First-principles data

| formula | space group | case | functional | calculated minimum direct band gap [eV] | expt. |
|---|---|---|---|---|---|
| hexagonal PI₃ | P6₃ | - | rSCAN | 2.217 | - |
| tetragonal InPS₄ | I4̄ | - | DFT (LDA) | 2.329 | band gap 3.44 eV |
| TeI2 | P42/mnm | on the lattice of SeI2 | DFT (LDA) | 0.784 | - |
| B1 BaTe | - | - | PBE0@PBE | 3.410 | - |
| Si2GeO6 | C222 | -2% biaxial strain in the (100) plane | HSE06@PBE | 6.753 | - |
| orthorhombic TiBaO₃ | - | (001) plane strained biaxially by -0.8% | GW (G0W0@PBE) | 3.859 | unstrained TiBaO3 (P4mm): smallest direct gap 3.05 eV (298 K, optical absorption) |
| orthorhombic tridymite (SiO₂) | C222₁ | under uniaxial strain of +1.6% in the [100] direction | DFT-PBEsol | 5.497 | unstrained SiO2 (P42/mnm): optical gap 8.75 eV (single crystal, 290 K, optical absorption threshold) |
| Y2TaNbO8 | P2 | - | PBE0@PBE | 6.598 | - |